Calculated properties

[r2SCAN+rVV10] Cs3AlBi2 (001) surface in No. 61: surface energy = 0.18 J/m2
[DFT (r2SCAN)] HfW2O8 (10-1) surface in No. 15: surface energy = 0.47 J/m2
[hybrid DFT (HSE06)] Ba2LaAs2Br in P-3m1: theoretical band gap = 1.13 eV
[r2SCAN+U] GaCrF6 in No. 149: shear modulus = 57 GPa, Young's modulus = 141 GPa
[DFT (r2SCAN)] orthorhombic ZnSnN2 in Pna21, temperature: 300: lattice thermal conductivity in its best direction at 300 K by the Boltzmann equation in r2SCAN = 45.52 W/(m K), mean lattice thermal conductivity with one isotope of each element at 300 K by the Boltzmann equation in r2SCAN = 51.78 W/(m K), share of the heat-carrying phonons' scattering that is by four-phonon collisions at 300 K by the Boltzmann equation in r2SCAN = 5.5 %, free path beyond which half of the heat is carried at 300 K by the Boltzmann equation in r2SCAN = 262.3 nm, lattice thermal conductivity along a at 300 K by the Boltzmann equation in r2SCAN = 43.53 W/(m K), lattice thermal conductivity along b at 300 K by the Boltzmann equation in r2SCAN = 43.90 W/(m K)
[r2SCAN+rVV10] SiSF8 (11-20) surface in No. 160: ionization potential = 8.95 eV
[r2SCAN, at 300 K with vibrations] B3 MgO: volume at 300 K with vibrations by r2SCAN = 12.02 Å³ per atom [expt.: MgO (Fm-3m): volume 9.35 Å³/atom (300 K, diffraction)]
[DFT (r2SCAN)] K8Ba4Y4Se11SI3Br in No. 11: shear modulus = 19 GPa, Young's modulus = 47 GPa